{"compound": "NbMoS3Se", "space_group": "P3m1", "method": "GFN1-xTB (tight binding)", "remark": "doubtful: it relaxed to a cell whose proportions differ from the given one's by over 8%", "volume [Å3/atom]": 17.4}
{"compound": "Cu2MnSn", "space_group": "Ama2", "system": "+1.5% uniaxial strain along [100], other dimensions held", "method": "DFT-PBEsol", "remark": "not the ground state", "DOS within ~0.2 eV of EF [states/eV per atom]": 0.716, "spin polarisation in the vicinity of the Fermi level [%]": -33.81, "maximum spin magnetic moment on a single atom [μ_B]": 2.796, "strain-induced change in total energy [meV/atom]": 1.778, "tension-positive uniaxial stress [GPa]": 2.407, "lab value": "unstrained Cu2MnSn (Heusler, Fm-3m): ordered moment 4.1 μB (for Mn)"}
{"compound": "Ag3 Ni1", "space_group": "P4/mmm, no. 123", "system": "-1.5% uniaxial strain parallel to [110]", "method": "MACE-MPA-0 (machine-learned potential)", "lowest zone-center optical phonon frequency (negative if imaginary) [cm^-1]": 74.92}
{"compound": "C1 N2 Zr3", "space_group": "Immm, no. 71", "system": "+3.6% [001]/[010] shear strain", "method": "DFT-PBEsol", "DOS within ~0.2 eV of EF [states/eV per atom]": 0.283, "strain-induced change in total energy [meV/atom]": 7.389, "shear component of the stress tensor [GPa]": 5.408}
{"compound": "La2 O7 Sc1 Ta1", "space_group": "Cmmm, no. 65", "system": "with the lattice vectors of La₂LuTaO₇", "method": "DFT-HSE06", "computed smallest valence-to-conduction band gap at the same k-point [eV]": 4.241}
{"compound": "orthorhombic silicon(IV) selenide", "space_group": "Ibam, no. 72", "method": "DFT-HSE06", "computed smallest valence-to-conduction band gap at the same k-point [eV]": 2.696}
{"compound": "ordered Zr₀.₅Ti₀.₅O₂", "space_group": "R3̄m, no. 166", "method": "DFT-PBEsol", "volume [Å3/atom]": 10.0}
{"compound": "delafossite copper indium oxide", "space_group": "R3̄m, no. 166", "system": "(112̄0) in-plane biaxial strain of -1.6%", "method": "DFT-PBEsol", "remark": "without LO-TO splitting", "maximum zone-center phonon frequency (no LO-TO splitting) [cm^-1]": 683, "lab value": "unstrained CuInO2 (3-layer polytype, R-3m): highest zone-centre phonon 678 cm⁻¹ (powder, Raman)"}